formula & symmetry & case & experimental value & method & remark & result \\
\hline
scandium(III) sulfide & R-3c & +1.6% biaxial strain in the (11-20) plane & - & r²SCAN+rVV10 & - & ΔE vs. the undeformed cell 4.505 meV/atom; direction-averaged in-plane stress σ_ip (positive for tension) 2.132 GPa \\
HfPt2Se5Te & Cm & - & - & rVV10 & without LO-TO splitting & highest-frequency Γ mode without LO–TO splitting 229 cm-1 \\
SnRhHfLi & F-43m & - & - & SCAN & - & directionally averaged hole effective mass (harmonic mean) 0.568 mₑ \\
Si5C3 & R3m & +1% uniaxial strain along [0001] & - & r²SCAN & without LO-TO splitting & highest-frequency Γ mode without LO–TO splitting 802 cm-1 \\
AgI3 & R-3m & - & - & BEEF-vdW & without LO-TO splitting & highest-frequency Γ mode without LO–TO splitting 120 cm-1 \\
WSSe & P3m1 & - & - & rVV10 & - & formation energy -0.67 eV atom⁻¹ \\
BeK2Rb2AsP & R3m & - & - & HSE & - & calculated direct band gap 1.575 eV \\
ordered Hg0.8Cd0.2S & I-4m2 & - & - & PET-OMAD-S (machine-learned potential) & - & formation energy -0.28 eV atom⁻¹ \\
anatase hafnium oxide & - & at 12 GPa & - & optB88-vdW & - & lowest optical phonon frequency at Γ (imaginary shown as negative) 114.6 cm-1 \\
B2 VRu & Pm-3m & +4.5% uniaxial strain along [111], other dimensions held & - & GW (G0W0 from PBEsol) & - & electronic DOS in a window of about ±0.2 eV centered on the Fermi energy 1.885 states/eV per atom; Fermi-surface average of v_F 2.409 10⁵ m/s \\
ordered Cs0.5RbNa1.5P & R-3m & - & - & HSE & - & mean atomic volume 36.4 A^3/atom \\
PdPtHf2 & Amm2 & - & - & WC & - & electronic DOS in a window of about ±0.2 eV centered on the Fermi energy 0.552 states/eV per atom; Fermi-surface average of v_F 3.649 10⁵ m/s \\
potassium hexafluorophosphate & R-3 & - & - & GGA-PBEsol & - & calculated energy gap 7.27 eV \\
Ba2BO3Br & P321 & - & - & r²SCAN & - & max. Γ phonon freq. (computed cell) 1226 cm-1 \\
PbCl2 & P21/m & - & PbCl2 (Pnma): volume = 25.91 Å³/atom (diffraction) & LAK & - & mean atomic volume 30.7 A^3/atom \\
ordered Mg0.4Cd0.2Zn0.4O & R-3m & - & - & HSE & - & calculated direct band gap 3.185 eV \\
AgPd2V & P4/mmm & - & - & r²SCAN & - & formation energy -0.17 eV atom⁻¹ \\
Nb2V3Al & R-3m & +2.4% biaxial strain in the (11-20) plane & - & HSE12s & - & calculated energy gap 0.00 eV \\
RbBaP & P63/mmc & - & - & LAK & - & directionally averaged hole effective mass (harmonic mean) 0.308 mₑ \\
ordered In0.2Ga0.6Al0.2As & R3m & - & - & r²SCAN & - & mass density 5.042 g cm⁻³; average nearest-neighbor distance 2.468 Å; lattice parameter a 4.070 Å; c 49.98 Å; average nearest-neighbor distance at the 4-coordinate As site 2.496 Å \\
RhNb3 & Pm-3n & - & - & HSE12+SOC & - & electronic DOS in a window of about ±0.2 eV centered on the Fermi energy 0.327 states/eV per atom \\
cubic SrF2 & Fm-3m & - & - & TPSS & - & calculated direct band gap 7.643 eV \\
Ga5NAs4 & R3m & - & - & r²SCAN+rVV10 & - & electronic DOS in a window of about ±0.2 eV centered on the Fermi energy 0.056 states/eV per atom \\
AuBaGe3 & I4mm & - & - & MS-B86bl & - & electronic DOS in a window of about ±0.2 eV centered on the Fermi energy 0.235 states/eV per atom \\